Simulation summary

At the SCAN level, triclinic AgInSnTe2Se2 [P1, no. 1] shows a calculated electronic band gap of 0.82 eV.
According to TPSS, trigonal NiCuSb2 [P-3m1, no. 164] (biaxially strained by +2% in the (11-20) plane, cell otherwise fixed) has a calculated electronic band gap of 0.00 eV.
According to HSE, orthorhombic Sn7C [Pmm2, no. 25] has a calculated electronic band gap of 0.00 eV.
According to sX-LDA, orthorhombic CdSiP2 [Pna2_1, no. 33] (cell parameters taken from ZnSiP2) has a calculated electronic band gap of 2.09 eV. When unstrained CdSiP2 (I-42d) is measured, the band gap is 2.2 eV.
At the revPBE0 level, monoclinic LaTaO4 [C2/m, no. 12] (cell parameters taken from LuTaO4) shows a calculated electronic band gap of 6.10 eV.
At the GGA-PBEsol level, orthorhombic Mo4Cu3Pt [Fmm2, no. 42] shows a calculated electronic band gap of 0.00 eV.
At the LDA level, monoclinic Mg2Si2PSbAs2 [C2, no. 5] (+3% (001) biaxial strain) shows a calculated electronic band gap of 0.90 eV.
According to HSE12s, rhombohedral Ca2Mg3Au [R-3m, no. 166] has a calculated electronic band gap of 0.00 eV.
According to HSE, InAlAsSb [Pmm2] (-1.2% uniaxial strain along [010]) has a calculated electronic band gap of 0.82 eV.
According to HSE, monoclinic PbZnSeTe [Cc, no. 9] (cell parameters taken from CdZnSeTe) has a calculated electronic band gap of 1.07 eV.
According to HISS, hcp Ti (+2.4% (10-10) biaxial strain) has a calculated electronic band gap of 0.00 eV. Experiment gives unstrained Ti (P63/mmc) a band gap of 0 eV (a metal, no gap).
According to LDA, tetragonal Hg2SnSiAs4 [I-4, no. 82] (-1% (001) biaxial strain) has a calculated electronic band gap of 0.00 eV.
At the HSE level, rhombohedral In3As2 [R-3m, no. 166] shows a calculated electronic band gap of 0.00 eV.
According to HSE, trigonal KRb2Nb3O9 [P3m1, no. 156] has a calculated electronic band gap of 3.88 eV.
At the evGW@r²SCAN level, tetragonal ordered Ge0.2Si0.8 [I-4m2, no. 119] shows a calculated electronic band gap of 1.13 eV. When Ge0.2Si0.8 (alloy, amorphous) is measured, the optical gap is 1.62 eV (film, hydrogenated (a-Si1-xGex:H), glow discharge).
At the GGA-PBEsol level, HfCuGe [P63/mmc] shows a calculated electronic band gap of 0.00 eV.